| formula | symmetry | system | functional | result | experiment |
|---|---|---|---|---|---|
| Bi1 O3 Y1 | P4/nmm | - | r²SCAN+rVV10 | E_form -2.60 eV atom⁻¹ | - |
| O6 Sr2 V1 W1 | Fm-3m | - | r2SCAN meta-GGA | E_form -2.92 eV atom⁻¹ | - |
| TbNi2Si2 | I4/mmm | - | r2SCAN meta-GGA | E_form -0.88 eV atom⁻¹ | - |
| SnVF8 | Pmna | - | r²SCAN+U+rVV10 | compression modulus 31 GPa | - |
| Au1 Li1 | F-43m | - | HSE06 hybrid DFT | calculated E_gap 1.67 eV | - |
| Ca3 Ga2 Pt2 | Pbcm | - | r2SCAN meta-GGA | imaginary part of the interband dielectric function averaged over 800–2500 nm 39.1; mean absorption cross section per unit volume of a small sphere in water at wavelengths from 700 to 1350 nm 4.7 μm² per μm³; mean absorption cross section per unit volume of a small sphere in water at wavelengths from 400 to 700 nm 27.9 μm² per μm³ | - |
| ScMgB4 | P6/mmm | - | r2SCAN meta-GGA | mass density 3.17 g cm⁻³; ΔE vs. competing phases 8 meV atom⁻¹; E_coh 5.62 eV atom⁻¹; N(E_F) 0.18 per eV per atom | - |
| Be18Si5C14 | P-4m2 | - | time-dependent r²SCAN | position of the main maximum of −Im(1/ε) in TD-DFT 22.6 eV | - |
| As2 Ba1 Be8 P4 | Immm | temperature: 300 | HSE06 hybrid DFT | c-axis lattice thermal conductivity at 300 K from the Boltzmann transport equation with HSE06 2.21 W/m-K | - |
| α-GeTe | - | temperature: 300, bands: hse06, carriers: holes, doping: 19 | AMSET without the carriers' screening of phonons (r²SCAN's bands fitted to HSE06's, with spin-orbit coupling) | fraction of hole scattering due to polar phonons in the pure crystal at 300 K 61 %; inverse hole lifetime due to polar phonons in the impurity-free crystal at 300 K 14.9 per ps; AMSET-predicted Seebeck coefficient α at n_h = 10¹⁹ cm⁻³ and T = 300 K 249 μV/K | - |
| Ba5 Cs1 Nb2 O18 Ta4 | Pmmm | wavelength: 633, thickness: 10 | PBEsol, from the optical spectrum | plasma frequency of the conduction electrons 4.12 eV | - |
| Lu1 O1 Si3 | P-3m1 | - | r²SCAN+rVV10 | rigidity modulus 71 GPa; modulus of elasticity 174 GPa | - |
| Gd3 O1 Sc1 | Pm-3m | - | r2SCAN meta-GGA | mean atomic volume 23.8 A^3/atom | - |
| Cs1 Ru1 Ta2 Te3 | P2_1/m | - | vdW-DF3-opt2 | E_form -0.54 eV atom⁻¹ | - |
| Hf1 S1 Se1 | P3m1 | - | HSE06 hybrid DFT | electron Fermi-surface complexity factor calculated with the HSE06 hybrid functional 6.9; m_e* (HSE06, lightest direction) 0.43 m_0; effective mass m* of electrons along the axis of largest mass from the HSE06 hybrid functional 2.59 m_0; smallest HSE06-calculated vertical energy difference between the electron band and the next band near the CB edge 2.71 eV; assured N_v*K* for electrons (HSE06) 6.9; assured electron DOS mass m_de calculated with the HSE06 hybrid functional 2.15 m_0 | - |
| Ni1 O6 V2 | C2/c | (110) surface | r²SCAN+U | surface energy γ 0.40 J/m2 | - |
| Al3 Au1 Li2 Pt2 Ti3 | Imm2 | - | B3LYP | ε_∞ 19.30; frequency of the lowest Γ-point optical mode 91 1/cm; ω_max(Γ) with LO–TO splitting 439 1/cm | - |
| Bi1 Na1 Te2 | Fd-3m | temperature: 300 | Boltzmann equation in r²SCAN+rVV10 | BTE-calculated mean phonon thermal conductivity κ_ph at 300 K using the r²SCAN functional 1.19 W/m-K; worst-direction phonon thermal conductivity k_ph at 300 K (Boltzmann transport, r2SCAN) 1.19 W/m-K; κ_L,max/κ_L,min at 300 K (r2SCAN, BTE) 1.00; mean ratio of phonon line width to phonon frequency at 300 K (DFT-BTE, r2SCAN) 4.24 % | Bi1 Na1 Te2 (alloy, Fm-3m): thermal conductivity 0.64 W/(m K) (300 K) |
| Ca1 Nd3 Sc4 Te8 | P-3m1 | - | r2SCAN meta-GGA | mass density 5.97 g cm⁻³; ΔE vs. competing phases 38 meV atom⁻¹; N(E_F) 0.56 per eV per atom | - |
| LuBO3 | R-3c | - | PBE0 | E_form -3.13 eV atom⁻¹ | - |
| Be7 Mg1 Te8 | C2 | gap: HSE06, wavelength: 635, thickness: 500 | an independent-particle absorption spectrum with spin-orbit coupling (r²SCAN, with HSE06's shift) | calculated absorption onset relative to the band gap with spin–orbit coupling 1.25 eV; real part of the complex refractive index at 635 nm including spin-orbit effects 2.70; birefringence Δn at 635 nm including spin-orbit coupling 0.004 | - |
| Be1 Li1 N7 Sc2 Ti4 | R3m | - | r2SCAN meta-GGA | magnetic moment per atom 0.00 μB per atom | - |
| Co1 Ni4 Si8 Zn2 | C2/m | - | linear response in PBEsol | EPC constant λ 0.42 | - |
| Mo1 O6 W1 | R3 | temperature: 300 | r2SCAN meta-GGA | lattice contribution to the thermal conductivity at 300 K, maximized over direction (Boltzmann equation, r2SCAN functional) 4.49 W/m-K; r2SCAN-BTE orientationally averaged lattice thermal conductivity at 300 K in the isotopically pure limit 4.34 W/m-K; four-phonon scattering fraction for heat-carrying modes at 300 K from the Boltzmann transport equation with r2SCAN 7.0 %; thermal-conductivity-weighted median phonon mean free path at 300 K from r2SCAN BTE calculations 14.0 nm; lattice thermal conductivity along the a axis at 300 K from the Boltzmann transport equation with r2SCAN 4.24 W/m-K; component of the lattice thermal conductivity tensor along b at 300 K (DFT-r2SCAN, BTE) 4.24 W/m-K | - |